Computed values

G0W0 with the Wannier-Mott model (from r2SCAN) run on ordered Hg₀.₂₅Zn₀.₇₅Te (Pmn2₁) (remark: with the binding by the Wannier-Mott model) finished: computed optical gap by G0W0 and the Bethe-Salpeter equation = 1.80 eV, energy of the lowest direct exciton by G0W0 and the Bethe-Salpeter equation = 1.80 eV
r2SCAN+rVV10 run on Zr₅As₂Te₄ (R-3m) finished: computed band gap = 0.00 eV
r2SCAN+rVV10 run on AgIn₅Se₈ (P-42m) finished: net magnetic moment = 0.00 μB/atom
r2SCANh run on NiWO4 (P2/c) finished: largest atomic moment = 1.70 μB, magnetisation = 0.00 T, lead of parallel spins over the best other order = -10 meV per magnetic atom; vs expt.: ordered moment 2.25 μB (for Ni, by neutron diffraction, on a single crystal)
the study of a defect (r2SCAN, against HSE06's band edges, with one trapped carrier's self-interaction removed) run on MgCdGe2P4 (I-4), Na on Mg's site finished: defect's formation energy in mid-gap, under the growth that favours it = 1.10 eV, defect's formation energy in mid-gap on its cheapest site, under the growth that favours it = 1.10 eV
r²SCAN run on Ta₄BeB₃ (Pmm2) finished: volume = 11.6 Å³/atom
r²SCAN run on rock-salt hafnium mononitride finished: formation energy = -1.92 eV/atom; vs expt.: formation enthalpy -373.6 kJ/mol (298.15 K)
r2SCAN+U run on Mg5VO6 (C2/m) finished: largest atomic moment = 2.24 μB, magnetisation = 0.00 T, lead of parallel spins over the best other order = -4 meV per magnetic atom